Q: What does r2SCAN give for the SrHOCl (11-20) surface (P63mc) (4.1 Å thick)?
A: The electron affinity χ is 1.47 eV.

Q: What does HSE06 give for BaAu2SnSe4 (I222)?
A: The conduction-band effective mass is 0.36 m_e.

Task: estimate the PET-OMat-S (machine-learned potential) result for the Ge_N defect (site 2 of 2) in wurtzite-derived zinc silicon nitride (1 out of 16).
Answer: energy of substitution 5.87 eV

Task: estimate the PBEsol+DMFT result for CuZn2P2O8 (P-1).
Answer: largest local d moment surviving at long times in the paramagnet 0.871 μ_B and largest instantaneous d-electron local moment 0.942 μ_B

Task: estimate the PBEsol result for Cs substituting for Ra in Ra2YOsO6 (Fm-3m) (1 in 8) (remark: not the ground state; doubtful: the moment doesn't fit the electron count, so bands are partly filled on this k-mesh).
Answer: electronic DOS in a window of about ±0.4 eV centered on the Fermi energy 0.343 states/eV per atom, degree of spin polarisation around EF 44.89 %, net μ_spin per cell 10.01 μ_B and largest on-site spin moment 1.212 μ_B

Q: What does HSE06 give for dinickel diphosphate (C2/m) (remark: not the ground state)?
A: The largest on-site spin moment is 1.787 μ_B.

Task: estimate the r2SCAN result for Cs2BiF6 (P-3m1).
Answer: a 6.505 angstrom and lattice constant c 5.019 angstrom

Task: estimate the HSE06 result for the Ti2MoAu (110) surface (P4/mmm) (11.3 Å thick).
Answer: electronic DOS in a window of about ±0.2 eV centered on the Fermi energy 0.583 states/eV per atom

Q: What does PBEsol give for the Pb_Al defect (8-fold site) in RhCo2NiAl4 (R-3m) (x_Pb = 6.25%)?
A: The electronic DOS in a window of about ±0.4 eV centered on the Fermi energy is 0.508 states/eV per atom, the degree of spin polarisation around EF is -2.65 %, the net μ_spin per cell is 5.129 μ_B and the largest on-site spin moment is 0.533 μ_B.

Q: What does LDA give for S substituting for N (site 1 of 2) in Ga5AlN2As4 (Cm) (1 in 6) (remark: doubtful: it includes the strain energy of another functional's geometry)?
A: The energy of substitution is -0.45 eV.

Task: estimate the r2SCAN result for the ZrTaSi (001) surface (I4/mmm) (14.6 Å thick).
Answer: surface energy 1.86 J/m²

Q: What does HSE06@PBE give for a free-standing 2D crystal of CdCl2-type cadmium dibromide (3 layers thick)?
A: The calculated Eg is 4.08 eV.
In experiments on bulk CdBr2 (R-3m), the optical gap is 4.96 eV (lowest exciton absorption band).

Q: What does HSE06 give for the TiCoGe2 (100) surface (P4/nmm) (5.5 Å thick)?
A: The calculated Eg is 0.00 eV.

Q: What does HSE06 give for a slab model of the (11-20) surface of TiRhGe (~9 Å thick, indexed on the ordered crystal's axes, outermost Rh replaced by Cu)?
A: The calculated Eg is 0.00 eV.

Task: estimate the HSE06 result for NaSr4B3N6 (Im-3m).
Answer: compression modulus 77 GPa

Task: estimate the r²SCAN+SOC result for the ScRuSi (10-10) surface (P-62m) (17.8 Å thick).
Answer: electronic DOS in a window of about ±0.2 eV centered on the Fermi energy 0.365 states/eV per atom

Q: What does SevenNet-l3i5 (machine-learned potential) give for Cd2SnO4 (Pbam)?
A: The cell volume per atom is 13.3 Å³/atom.
Experiment gives it a volume of 12.51 Å³/atom (diffraction).

Task: estimate the r²SCAN+SOC result for the (010) surface of Y4CuIn (P21/m) (3.5 Å film) (remark: doubtful: the gap is so narrow that the bands may be crossed or inverted).
Answer: calculated direct band gap 0.033 eV

Task: estimate the r2SCAN result for the Si_In defect in orthorhombic lanthanum indium oxide (Pnma) (1 out of 8).
Answer: calculated largest gap near EF 3.276 eV and calculated gap between the highest occupied and lowest unoccupied levels 0.000 eV

Task: estimate the r2SCAN result for AgNCS (P21/m) (remark: doubtful).
Answer: directionally averaged hole effective mass (harmonic mean) 0.694 m_e

Task: estimate the r2SCAN result for the Sb_Pd (q = 0) defect in LaPdNiSb2 (P4/nmm) (30-atom supercell).
Answer: electronic DOS in a window of about ±0.4 eV centered on the Fermi energy 0.409 states/eV per atom

Q: What does r²SCAN+rVV10 give for the (11-20) surface of NiSiP2 (P3m1) (8.6 Å film)?
A: The work function Φ is 5.16 eV.

Q: What does r²SCAN+D3(BJ) give for MoRu6Al5 (Immm)?
A: The cell volume per atom is 13.3 Å³/atom.

Task: estimate the PBEsol result for PtPdAgB (R3m).
Answer: ΔEf -0.14 eV atom⁻¹

Task: estimate the BEEF-vdW result for the (100) surface of Rb2CdCl2Br2 (I4/mmm) (10.4 Å film).
Answer: electron affinity χ 3.41 eV

Q: What does HSE06 give for the V7Sn (100) surface (I4/mmm) (8.5 Å thick)?
A: The electronic DOS in a window of about ±0.2 eV centered on the Fermi energy is 0.815 states/eV per atom.

Q: What does r²SCAN+D3(BJ) give for Bi2Sb2Se3Te3 (P2/m)?
A: The ΔEf is -0.25 eV atom⁻¹.

Task: estimate the PET-OMAD-S (machine-learned potential) result for BaHfAu2Ga2 (P-6m2).
Answer: cell volume per atom 22.3 Å³/atom

Task: estimate the PBEsol result for Pb2CuO2F2 (Fmmm).
Answer: electronic DOS in a window of about ±0.4 eV centered on the Fermi energy 0.336 states/eV per atom

Q: What does HSE06 give for the S_Pb (q = 0) defect (site 2 of 3) in Pb3SnSSe3 (P1) (relative to the pure elements, supercell of 32 atoms)?
A: The E_form is 2.21 eV.

Task: estimate the HSE06 result for Cd6S5Se (Pmmm).
Answer: calculated largest gap near EF 0.888 eV and calculated gap between the highest occupied and lowest unoccupied levels 0.888 eV

Task: estimate the r²SCAN+D3(BJ)-ATM result for YPd2Zn4 (P42/mnm).
Answer: cell volume per atom 16.4 Å³/atom